{"formula": "WMo3Se8", "sg": "Pmm2", "xc": "DFT (LDA)", "remark": "doubtful: it includes the strain energy of another functional's geometry", "formation enthalpy [eV atom⁻¹]": -0.7}
{"formula": "CuGaSi2O6", "sg": "C2/c, monoclinic", "xc": "DFT (PBE)", "formation enthalpy [eV atom⁻¹]": -2.0}
{"formula": "TaPtSi4", "sg": "Amm2", "xc": "DFT (PBEsol)", "formation enthalpy [eV atom⁻¹]": -0.2}
{"formula": "InSc2AlN4", "sg": "P3m1", "xc": "PET-OMAD-S (machine-learned potential)", "formation enthalpy [eV atom⁻¹]": -1.2}
{"formula": "hafnium silicate (HfSiO4)", "sg": "P-4m2, tetragonal", "xc": "DFT (PBE)", "remark": "doubtful", "formation enthalpy [eV atom⁻¹]": -2.5, "measured": "HfSiO4 (hafnon (zircon structure), I41/amd): formation enthalpy = -2050.6 kJ/mol (298 K, drop solution calorimetry)"}
{"formula": "CuPt-ordered InGaP2", "xc": "DFT (PBE)", "formation enthalpy [eV atom⁻¹]": -0.3}
{"formula": "Zn3Se2Te", "sg": "Imm2, orthorhombic", "xc": "DFT (PBE)", "formation enthalpy [eV atom⁻¹]": -0.6}
{"formula": "CuGaBTe4", "sg": "I-4, tetragonal", "xc": "DFT (PBE)", "formation enthalpy [eV atom⁻¹]": 0.0}
{"formula": "CoNiGe2", "sg": "P21, monoclinic", "xc": "MACE-MPA-0 (machine-learned potential)", "formation enthalpy [eV atom⁻¹]": -0.2}
{"formula": "lithium tantalate (LiTaO3)", "sg": "Cmcm, orthorhombic", "xc": "DFT (PBE)", "formation enthalpy [eV atom⁻¹]": -2.6, "measured": "LiTaO3 (hexagonal, R3c): formation enthalpy = -1419.2 kJ/mol (298 K)"}
{"formula": "Mg3CdZn2S6", "sg": "P3m1", "xc": "DFT (PBEsol)", "formation enthalpy [eV atom⁻¹]": -1.1}
{"formula": "InBNP", "sg": "P3m1, trigonal", "xc": "TPSS", "remark": "doubtful: it includes the strain energy of another functional's geometry", "formation enthalpy [eV atom⁻¹]": 0.3}
{"formula": "KScRu2O6", "sg": "Amm2, orthorhombic", "xc": "MACE-MPA-0 (machine-learned potential)", "formation enthalpy [eV atom⁻¹]": -1.6}
{"formula": "Ag2P2S3Te3", "sg": "Cm, monoclinic", "xc": "MACE-MPA-0 (machine-learned potential)", "formation enthalpy [eV atom⁻¹]": -0.1}
{"formula": "BaSrNbZrO6", "sg": "Pmmm, orthorhombic", "xc": "LAK", "remark": "doubtful: it includes the strain energy of another functional's geometry", "formation enthalpy [eV atom⁻¹]": -3.3}
{"formula": "AgAlSSe", "sg": "Cc", "xc": "DFT (PBEsol)", "formation enthalpy [eV atom⁻¹]": -0.7}
{"formula": "AlB3N4", "sg": "Imm2, orthorhombic", "xc": "DFT (LDA)", "remark": "doubtful: it includes the strain energy of another functional's geometry", "formation enthalpy [eV atom⁻¹]": -1.1}
{"formula": "Pt3TeSe5", "sg": "P31m, trigonal", "xc": "rSCAN", "remark": "doubtful: it includes the strain energy of another functional's geometry", "formation enthalpy [eV atom⁻¹]": -0.4}
{"formula": "Cd3Be3SSe5", "sg": "P3m1", "xc": "DFT (PBE)", "formation enthalpy [eV atom⁻¹]": -0.6}
{"formula": "V3Co2NiSi3", "sg": "P3m1, trigonal", "xc": "PET-OMat-S (machine-learned potential)", "formation enthalpy [eV atom⁻¹]": -0.3}
{"formula": "W2Hf2S3Te5", "sg": "Pm, monoclinic", "xc": "MACE-MPA-0 (machine-learned potential)", "remark": "doubtful: it includes the strain energy of another functional's geometry", "formation enthalpy [eV atom⁻¹]": -0.6}
{"formula": "B3P2As", "sg": "Cm", "xc": "DFT (PBEsol)", "formation enthalpy [eV atom⁻¹]": -0.3}
{"formula": "PbCaZr2O6", "sg": "R3m, rhombohedral", "xc": "SevenNet-0 (machine-learned potential)", "formation enthalpy [eV atom⁻¹]": -2.8}
{"formula": "ZrNb2TaN4", "sg": "Cm, monoclinic", "xc": "DFT (PBE)", "formation enthalpy [eV atom⁻¹]": -1.1}
{"formula": "Sn2VSe3Te3", "sg": "P3m1, trigonal", "xc": "optB88-vdW", "formation enthalpy [eV atom⁻¹]": -0.2}
{"formula": "ReSTe", "sg": "R3m, rhombohedral", "xc": "optB88-vdW", "formation enthalpy [eV atom⁻¹]": -0.1}
{"formula": "InGaAsBi", "sg": "Pmm2, orthorhombic", "xc": "DFT (PBE)", "formation enthalpy [eV atom⁻¹]": -0.1}
{"formula": "Pt2Ir2SiGe3", "sg": "Pm, monoclinic", "xc": "DFT (LDA)", "formation enthalpy [eV atom⁻¹]": -0.5}
{"formula": "CaYFe4O7", "sg": "C2, monoclinic", "xc": "PBE+U", "formation enthalpy [eV atom⁻¹]": -2.2}
{"formula": "barium sulfide (BaS)", "sg": "Pm-3m, cubic", "xc": "PET-OMAD-S (machine-learned potential)", "formation enthalpy [eV atom⁻¹]": -1.9, "measured": "BaS (Fm-3m): formation enthalpy = -460 kJ/mol, or -2.384 eV/atom (298 K, tabulated standard enthalpy)"}
{"formula": "TaVN2", "sg": "P4/mmm, tetragonal", "xc": "DFT (PBEsol)", "remark": "not the ground state; doubtful", "formation enthalpy [eV atom⁻¹]": -1.1}
{"formula": "InGa4Sb5", "sg": "Cm, monoclinic", "xc": "DFT (PBEsol)", "formation enthalpy [eV atom⁻¹]": -0.1}